Ti3Ga0.75Ge0.25C2 (space group P63/mmc, no. 194), random solid solution; DFT (r2SCAN); volume 12.4 Å^3/atom
ZnTeS (S content 88.9%) (space group F-43m, no. 216), random solid solution; r²SCAN+rVV10; volume 20.2 Å^3/atom
Bi2NiGaO6 (space group R3, no. 146); DFT (r2SCAN); volume 12.1 Å^3/atom
Ti0.5Sc0.5Au4 (space group I4/m), random alloy; DFT (r2SCAN); volume 17.3 Å^3/atom
LiVCl4 (space group P-1, no. 2); r²SCAN+U+rVV10; volume 20.9 Å^3/atom
Ca2AtCl3 (space group C2/m, no. 12); r²SCAN+rVV10; volume 32.5 Å^3/atom
weberite-type Gd3TaO7 (space group C2221, no. 20); DFT (r2SCAN); volume 13.8 Å^3/atom
In2Se (indium(I) selenide) (space group Pnnm, no. 58); r²SCAN+rVV10; volume 27.8 Å^3/atom
Sr1.9Ba1.1V2O8 (space group R-3m, no. 166), random solid solution; DFT (r2SCAN) (remark: The cell didn't keep the structure that is given, since the atoms of one kind of site moved 0.17 Å together, so its values are those of a distorted form); volume 14.8 Å^3/atom
Gd0.5Bi0.5VO4 (space group I41/amd, no. 141), random solid solution; DFT (r2SCAN); volume 14.0 Å^3/atom
Ga0.75Sc0.25TaO4 (space group P2/c), random alloy; DFT (r2SCAN); volume 10.9 Å^3/atom
K4GeSe4 (space group P-43n); r²SCAN+rVV10; volume 31.9 Å^3/atom
Zr3Si0.75As0.25 (space group P42/n, no. 86), random solid solution; DFT (r2SCAN); volume 20.7 Å^3/atom
CuGa3As2Se2 (space group P-4m2, no. 115); DFT (r2SCAN); volume 22.3 Å^3/atom
GaSeS (S content 50%) (space group P63/mmc, no. 194), random solid solution; r²SCAN+rVV10; volume 23.1 Å^3/atom
GdPt2Sn (space group P63/mmc); DFT (r2SCAN); volume 20.5 Å^3/atom; vs measured: volume = 20.15 Å³/atom (diffraction)
NbTaAs (Nb content 50%) (space group I41md, no. 109), random solid solution; DFT (r2SCAN); volume 17.5 Å^3/atom
La3NiRh3Ge4 (space group Immm, no. 71), random solid solution; DFT (r2SCAN); volume 20.2 Å^3/atom
W0.5Mo0.5S2 (space group P63/mmc, no. 194), random solid solution; r²SCAN+rVV10; volume 18.1 Å^3/atom
Pt(Te0.24Se0.76)2 (space group P-3m1, no. 164), random solid solution; r²SCAN+rVV10; volume 22.1 Å^3/atom
Pb7SnTe8 (space group Fm-3m, no. 225); r²SCAN+rVV10; volume 33.9 Å^3/atom
Gd5Ru2O12 (space group C2/m); DFT (r2SCAN); volume 13.6 Å^3/atom
SrPb2O2Br2 (space group C2/m, no. 12); r²SCAN+rVV10; volume 25.3 Å^3/atom
Hg0.486Zn0.514Se (space group F-43m), random alloy; r²SCAN+rVV10; volume 25.4 Å^3/atom